Experimentally, NiCO3 (R-3c) has a = 4.598, c = 14.723 Å (calcite type, 299 K, X-ray diffraction). nickel(II) carbonate (NiCO$_3$) (space group R-3c) was studied in DFT (LDA), where its cell parameter a equals 4.517 Å and its cell parameter along the c axis equals 14.174 Å. When TiAu2 (I4/mmm) is measured, a = 3.419, c = 8.514 Å (C11b). Within r2SCAN+D4, TiAu2 (space group I4/mmm) is found to have a cell parameter a of 3.423 Å and a cell parameter along the c axis of 8.563 Å. In experiments on HoCoO3 (Pnma), a = 5.416, b = 7.375, c = 5.144 Å (diffraction, on the paper's own axes). holmium cobaltite (HoCoO$_3$) (space group Pnma) was studied in DFT-r2SCAN, where its cell parameter a equals 5.410 Å, its unit-cell edge length b equals 7.334 Å and its cell parameter along the c axis equals 5.100 Å. Measurements on HfAu (P4/nmm) find a = 3.46 Å (TiCu type (B11)). HfAu (space group P4/nmm) was studied in HSEsol, where its cell parameter a equals 3.458 Å and its cell parameter along the c axis equals 6.309 Å. In experiments on HfZn2 (Fd-3m), a = 7.32 Å (experimental value quoted from Drašner and Blažina). Within B3LYP, C15 HfZn$_2$ is found to have a cell parameter a of 7.424 Å. As measured, LaRhO3 (Pnma) has a = 5.7, b = 7.897, c = 5.524 Å (294 K, diffraction, on the paper's own axes). Within optB86b-vdW, LaRhO3 (space group Pnma) is found to have a cell parameter a of 5.803 Å, a unit-cell edge length b of 7.885 Å and a cell parameter along the c axis of 5.472 Å. In experiments on SiI4 (Pa-3), a = 12.01 Å (cubic). tetraiodosilane (SiI$_4$) (space group Pa-3) was studied in r2SCAN0, where its cell parameter a equals 12.299 Å. Experiment gives ZrB2 (P6/mmm) a = 3.169, c = 3.53 Å. AlB2-type zirconium diboride (space group P6/mmm) was studied in DFT-PBEsol, where its cell parameter a equals 3.155 Å and its cell parameter along the c axis equals 3.506 Å. When TlSe (I4/mcm) is measured, a = 8.03, c = 7.014 Å. Within HSEsol, tetragonal thallium monoselenide is found to have a cell parameter a of 7.982 Å and a cell parameter along the c axis of 6.953 Å. Experiment gives BaY2ZnO5 (Pnma) a = 7.07, b = 12.337, c = 5.709 Å (orthorhombic green phase (BaY2CuO5 type), (Pbnm setting, x-ray powder Rietveld refinement, on the paper's own axes). Within r2SCAN0, BaY$_2$ZnO$_5$ (space group Pnma) is found to have a cell parameter a of 12.276 Å, a unit-cell edge length b of 5.683 Å and a cell parameter along the c axis of 7.044 Å. Experimentally, Zn2Mo3O8 (P63mc) has a = 5.782, c = 9.934 Å (293 K, diffraction). Within PBE0, Zn$_2$Mo$_3$O$_8$ (space group P6$_3$mc) is found to have a cell parameter a of 5.742 Å and a cell parameter along the c axis of 9.967 Å. Measurements on Mn5Si3 (P63/mcm) find a = 6.913, c = 4.817 Å (300 K, time-of-flight neutron powder diffraction). Within rev-vdW-DF2, D8₈ Mn$_5$Si$_3$ is found to have a cell parameter a of 6.740 Å and a cell parameter along the c axis of 4.609 Å. Measurements on Ti4O7 (P-1) find a = 5.593 Å (X-ray diffraction, on the paper's own axes). Within SCAN, Magnéli phase tetratitanium heptoxide is found to have a cell parameter a of 5.607 Å, a unit-cell edge length b of 6.875 Å, a cell parameter along the c axis of 7.147 Å, a lattice angle α of 63.61 °, a ∠(a, c) of 70.74 ° and a γ of 75.09 °. Experiment gives RbSb (P212121) a = 7.197, b = 7.315, c = 12.815 Å (diffraction, on the paper's own axes). Within vdW-DF2, RbSb (space group P2$_1$2$_1$2$_1$) is found to have a cell parameter a of 7.446 Å, a unit-cell edge length b of 7.582 Å and a cell parameter along the c axis of 13.156 Å. Measurements on FeSi (P213) find a = 4.486 Å (B20 cubic chiral, single crystal, 300 K, single-crystal X-ray diffraction). naquite (iron monosilicide) was studied in DFT (LDA), where its cell parameter a equals 4.369 Å. As measured, ScAlO3 (Pnma) has a = 5.232, b = 7.205, c = 4.937 Å (283 K, diffraction, on the paper's own axes). orthorhombic perovskite scandium aluminate was studied in vdW-DF2, where its cell parameter a equals 5.313 Å, its unit-cell edge length b equals 7.398 Å and its cell parameter along the c axis equals 5.030 Å. When BeSiN2 (Pna21) is measured, a = 4.977, b = 5.747, c = 4.674 Å (diffraction, on the paper's own axes). Within revTPSS, orthorhombic beryllium silicon nitride (space group Pna2$_1$) is found to have a cell parameter a of 4.985 Å, a unit-cell edge length b of 5.758 Å and a cell parameter along the c axis of 4.688 Å. Measurements on TlMnCl3 (Pm-3m) find a = 5.025 Å (G0, cubic perovskite, 297 K). cubic perovskite thallium manganese chloride (space group Pm-3m) was studied in DFT-PBEsol, where its cell parameter a equals 4.911 Å. Experiment gives Be4Si2O7(OH)2 (Cmc21) a = 8.713, b = 15.268, c = 4.568 Å (diffraction, on the paper's own axes). Within vdW-DF-cx, Be4Si2O7(OH)2 (space group Cmc21) is found to have a cell parameter a of 8.717 Å, a unit-cell edge length b of 15.160 Å and a cell parameter along the c axis of 4.576 Å. In the lab, CeB4 (P4/mbm) shows a = 7.205, c = 4.09 Å (UB4 type, X-ray diffraction). cerium tetraboride (CeB$_4$) (space group P4/mbm) was studied in vdW-DF3-opt2, where its cell parameter a equals 7.155 Å and its cell parameter along the c axis equals 4.062 Å. Experiment gives Tm2ZnS4 (Pnma) a = 13.308, b = 7.769, c = 6.285 Å (diffraction, on the paper's own axes). Within HSE06+D3, olivine Tm$_2$ZnS$_4$ is found to have a cell parameter a of 13.130 Å, a unit-cell edge length b of 7.657 Å and a cell parameter along the c axis of 6.211 Å. Experiment gives CrCl2 (Pnnm) a = 5.974, b = 6.624, c = 3.488 Å (diffraction, on the paper's own axes). chromous chloride (CrCl$_2$) (space group Pnnm) was studied in DFT-r2SCAN, where its cell parameter a equals 6.038 Å, its unit-cell edge length b equals 6.685 Å and its cell parameter along the c axis equals 3.447 Å. Cs$_2$SnP$_2$Se$_6$ (space group P2$_1$/c) was studied in HSE06+D3, where its cell parameter a equals 9.937 Å, its unit-cell edge length b equals 12.513 Å, its cell parameter along the c axis equals 11.132 Å and its ∠(a, c) equals 94.64 °. Experiment gives KMgF3 (Pm-3m) a = 3.973 Å (perovskite, cubic or pseudocubic perovskite cell). Within DFT-PBE, perovskite potassium magnesium trifluoride (space group Pm-3m) is found to have a cell parameter a of 4.054 Å. Experimentally, SrF2 (Fm-3m) has a = 5.794 Å (fluorite type (C1)). Within DFT-r2SCAN, cubic SrF2 (space group Fm-3m) is found to have a cell parameter a of 5.788 Å. Measurements on Zn2GeO4 (R-3) find a = 14.19, c = 9.46 Å (R-3). zinc germanate (Zn$_2$GeO$_4$) (space group R-3) was studied in vdW-DF-cx, where its cell parameter a equals 14.279 Å and its cell parameter along the c axis equals 9.539 Å. As measured, KEuPSe4 (P21/m) has a = 6.847, b = 6.952, c = 9.044 Å (crystal structure refinement, on the paper's own axes). KEuPSe$_4$ (space group P2$_1$/m) was studied in DFT-r2SCAN, where its cell parameter a equals 6.872 Å, its unit-cell edge length b equals 6.950 Å, its cell parameter along the c axis equals 9.075 Å and its ∠(a, c) equals 107.41 °. Experimentally, PtCu3 (Pm-3m) has a = 3.717 Å (cubic). Within r2SCAN+rVV10, L12 PtCu$_3$ is found to have a cell parameter a of 3.669 Å. Within PBE+D3, Bi$_3$O$_4$Cl (space group C2/c) is found to have a cell parameter a of 19.224 Å, a unit-cell edge length b of 5.696 Å, a cell parameter along the c axis of 5.709 Å and a ∠(a, c) of 107.02 °. Measurements on YPtSb (F-43m) find a = 6.532 Å (powder). Within revPBE, YPtSb (space group F-43m) is found to have a cell parameter a of 6.655 Å. Within r2SCAN+D4, Na$_2$In$_2$GeSe$_6$ (space group Cc) is found to have a cell parameter a of 12.830 Å, a unit-cell edge length b of 8.092 Å, a cell parameter along the c axis of 12.846 Å and a ∠(a, c) of 108.74 °. In the lab, LuVO4 (I41/amd) shows a = 7.027, c = 6.231 Å (295 K, powder XRD). zircon-type LuVO4 (space group I41/amd) was studied in PBE+D3, where its cell parameter a equals 7.041 Å and its cell parameter along the c axis equals 6.232 Å.